Calculated properties

ordered Mg2.5Zn2.5Ag [Pm] by DFT (PBE) → V/N 18.2 Å³/atom
potassium lithium titanium nitride KLiTiN2 [P-4m2] by DFT (PBEsol) → V/N 15.1 Å³/atom
rock-salt SnTe [Fm-3m] by r2SCAN meta-GGA → V/N 32.3 Å³/atom [expt.: volume = 31.11 Å³/atom (diffraction)]
Hf2N2O [C2/m] by MACE-MPA-0 (machine-learned potential) → V/N 12.0 Å³/atom